CeGaO6Sb (space group P312, #149) by r2SCAN => crystal density 6.31 g/cc, energy relative to competing phases 46 meV/atom, cohesive energy 5.33 eV/atom
CoNbSn (space group F-43m, #216) by r2SCAN => κL along a at 300 K (BTE, r2SCAN) 22.63 W m⁻¹ K⁻¹, κ_lat,b (300 K, BTE, r2SCAN) 22.63 W m⁻¹ K⁻¹, lattice thermal conductivity along the c axis at 300 K (BTE, r2SCAN) 22.63 W m⁻¹ K⁻¹, Λ at κ_cum/κL = 0.5 (r2SCAN phonon BTE, 300 K) 56.7 nm, direction-averaged phonon thermal conductivity of the isotopically pure crystal at 300 K from the Boltzmann transport equation with r2SCAN 23.34 W m⁻¹ K⁻¹, four-phonon scattering rate of heat-carrying phonons normalized to their total rate at 300 K (Boltzmann equation, r2SCAN functional) 3.1 % [experimental value: thermal conductivity 9.8 W/(m K) (polycrystal, 323 K, less the electrons' part, laser flash), thermal conductivity 10.8 W/(m K) (polycrystal, 95% dense, 295 K, less the electrons' part, laser flash)]
La2PSi (space group Cmcm, #63) by Boltzmann equation in r2SCAN => off-diagonal share of κ_lat at 300 K with the r2SCAN meta-GGA 0.86 %, mean relative phonon linewidth at 300 K (r2SCAN) 0.9 %
ordered Hg0.5Cd0.5Se0.5S0.5 (space group R3m, #160) by Boltzmann equation in the hybrid HSE06 => coherence (tunnelling) conductivity normalised to total κL at 300 K (HSE06 + BTE) 2.68 %, HSE06 Boltzmann-transport lattice thermal conductivity anisotropy (highest/lowest direction) at 300 K 1.33, HSE06-BTE phonon thermal conductivity at 300 K, minimised over all directions 1.86 W m⁻¹ K⁻¹, phonon ⟨Γ/ω⟩ at 300 K (HSE06, BTE) 3.06 %, Tr(κph)/3 at 300 K at the HSE06 level 2.27 W m⁻¹ K⁻¹
B4MnTi3 (space group Pmmm, #47) by r2SCAN => bulk modulus 219 GPa
BiLaSn (space group Cmcm, #63) by the bands' velocities (r2SCAN, with PBEsol's spin-orbit correction) => bare plasma frequency from the r2SCAN functional, after any correction for spin-orbit effects 3.47 eV
CdCu2Se2SiTe2 (space group Fmm2, #42) by DD-r2SCANH with spin-orbit coupling => calculated E_gap 1.1 eV
BaPt2 (space group Fd-3m) by r2SCAN => G-modulus 41 GPa, tensile modulus 110 GPa
Nb4CrSi3 (space group I4/mcm), (101) surface, no spin by PBEsol => surface energy per unit area 2.6 J m⁻²
Co2In5Sc2Zr2 (space group P2/m, #10), (001)-oriented surface by r2SCAN => surface energy per unit area 1.1 J m⁻²
OSc3Zr (space group R3m, #160) by r2SCAN => G-modulus 33 GPa, tensile modulus 87 GPa
Sc3RhSi3 (space group Pnma) by PBEsol => crystal density 4.57 g/cc, energy relative to competing phases -11 meV/atom, DOS(EF) 0.56 per eV per atom
As2Be (space group I4_122, #98) by r2SCAN => bulk modulus 61 GPa
beta-indium monoselenide by Boltzmann equation in r2SCAN+rVV10 => fractional contribution of intermode tunnelling to κph at T = 300 K from the phonon Boltzmann equation in r2SCAN 0.54 %, ratio of the largest to the smallest principal lattice thermal conductivity at 300 K in r2SCAN with van der Waals interactions 7.6, lattice thermal conductivity along the least conductive direction at 300 K (BTE, r2SCAN) 1.38 W m⁻¹ K⁻¹, mode-averaged phonon linewidth normalized by frequency at 300 K in r2SCAN with van der Waals corrections 0.9 %, average lattice thermal conductivity at 300 K from the Boltzmann transport equation with r2SCAN 7.43 W m⁻¹ K⁻¹ [experimental value: InSe (γ, R3m): thermal conductivity 1.74 W/(m K) (along c)]
Lu2TeO6 (space group P42/mnm) by strained cells' stresses (r2SCAN) => longitudinal modulus used as AMSET input 291 GPa
TiTa4Nb4 (space group I4/mmm) by r2SCAN => net spin moment 0.0 μ_B/atom